Simulation summary

| Crystal | Symmetry | System | Functional | Remark | Result | observed |
|---|---|---|---|---|---|---|
| Li₂MnF₅ | C2/c | ε_[010] = +2%, uniaxial | TPSS | not the ground state | net spin moment 0.50 μB per atom | - |
| V₂PbGe | Pmmm | - | PET-OMat-S (machine-learned potential) | - | bulk modulus B 111 GPa | - |
| NbS2 | - | sheet | PBEsol | - | vacuum work function 5.32 eV | - |
| TaWSe₄ | P6̄m2 | (0001) biaxial strain, ε = +0.5% | rev-vdW-DF2 | - | density of states within about 0.2 eV of the Fermi energy 0.437 states/eV per atom; energy difference ΔE with respect to the unstrained lattice 0.636 meV atom⁻¹; direction-averaged in-plane stress σip (positive for tension) 1.043 GPa | - |
| Pb3Ge3Si4 | Imm2 | - | PBE | - | mass density 5.771 g/cm3; ⟨dNN⟩ 2.542 Å; cell parameter a 4.116 Å; unit-cell parameter b 4.231 Å; cell length c 31.45 Å; average distance from the Pb site to its 4 nearest neighbors 2.819 Å | - |
| CuCd | Pm3̄m | lattice parameters set to CuZn values | AM05 | without LO-TO splitting | highest optical phonon frequency at Γ 269 1/cm | - |
| sodium orthothioborate | C2/c | +3% shear, axes [001] and [010] | HSE06@PBE | - | calculated minimum direct band gap 3.796 eV | - |
| chalcopyrite ZnGeP2 | I-42d | -2% biaxial strain in the (001) plane | PBE | - | cell volume per atom 20.1 Å³/atom | unstrained ZnGeP2 (I-42d): volume 20.05 Å³/atom (diffraction) |
| cubic SrZrO3 | Pm-3m | - | PBEsol | without LO-TO splitting | highest optical phonon frequency at Γ 570 1/cm | - |
| AlB₃N₃As | Pmm2 | - | PBE+D3(BJ) | - | E_f -0.33 eV per atom | - |
| TaSSe | - | sheet, on the lattice of MoSSe | r²SCAN | doubtful | vacuum work function 5.48 eV | - |
| sodium hydride | Fm3̄m | - | PBEsol | - | static k value 9.4 | - |